DFT results

Compound & Symmetry & System & Theory & Result & observed \\
\hline
ordered GaAlTe$_{1.5}$Se$_{1.5}$ & Cm, no. 8 & - & rVV10 & calculated min. direct gap 0.748 eV & - \\
Ti$_3$VRu$_4$ & Im-3m, no. 229 & - & r2SCAN & volume 14.2 Å³ per atom & - \\
Ga2S3 & Cmc21 & - & MACE-MPA-0+D3(BJ) (machine-learned potential) & formation energy from the elements -0.73 eV/atom & Ga2S3 (Cc): formation enthalpy = -516.3 kJ/mol (298 K) \\
CaGa2SiP4 & I-42m & - & r2SCAN & formation energy from the elements -0.51 eV/atom & - \\
LaBS3 & C2/m & - & HSE06 & calculated energy gap 2.87 eV & LaBS3 (Pna21): band gap = 3.18 eV \\
La$_2$Co$_2$I & P-6m2, no. 187 & - & PBEsol & volume 24.2 Å³ per atom & - \\
GeSc2STe3 & R3m & -1% biaxial strain in the (0001) plane & HSE06 & calculated energy gap 0.00 eV & - \\
ordered Cd$_{0.25}$Zn$_{0.75}$O & Amm2, no. 38 & - & PBEsol+D3(BJ) & m$_h$* (harmonic average over directions) 0.284 m0 & - \\
KNaIn2Si2 & P4mm & - & r2SCAN & crystal density 3.604 g/cm³; avg. NN distance r$_{NN}$ 2.988 Å; lattice parameter a 4.505 Å; lattice parameter c 7.896 Å; average of the 4 shortest interatomic distances from the In site 2.802 Å & - \\
ordered Sn$_{2.5}$Ge$_{0.5}$Si$_2$C & Cm, no. 8 & -1% biaxial strain in the (001) plane & r2SCAN & calculated energy gap 0.00 eV & - \\
VPd2Pt & P4/mmm & -0.8% biaxial strain in the (100) plane & SevenNet-l3i5 (machine-learned potential) & lowest ω$_{opt}$(Γ) (< 0 if imaginary) 59.45 cm⁻¹ & - \\
BaAs$_2$P & C2/m, no. 12 & - & r2SCAN & electron band mass 0.42 m0 & - \\
LaCuS$_2$ & P3m1, no. 156 & +2.25% shear strain between [0001] and [1-100] & HSE06 & avg. NN distance r$_{NN}$ 2.478 Å; shortest La nearest-neighbour distance 2.801 Å; longest La bond length in the first coordination shell 2.953 Å & - \\
Hf2TaNbGe2 & Immm & +3% shear strain between [001] and [010] & LDA & calculated energy gap 0.00 eV & - \\
NaO2Cl & C2/c & +0.5% uniaxial strain along [001] & r2SCAN & energy difference ΔE with respect to the unstrained lattice 0.060 meV atom⁻¹; uniaxial normal stress (compression negative) 0.262 GPa & - \\
KAgO2 & C2/c & +1.5% biaxial strain in the (001) plane, other dimensions held & r²SCAN+D4 & lowest ω$_{opt}$(Γ) (< 0 if imaginary) 96.71 cm⁻¹; average electronic part of the relative permittivity 3.739; long-wavelength index of refraction (isotropic average) 1.934 & - \\